Task: estimate the DFT-PBEsol result for orthorhombic sodium monouranate (Pbam).
Answer: volume 13.8 Å³ per atom
In the lab, Na2UO4 (Pccn) shows a volume of 14.49 Å³/atom (diffraction).

Task: estimate the HSE03 result for tetragonal KTlSe2 (I4/mcm).
Answer: volume 30.2 Å³ per atom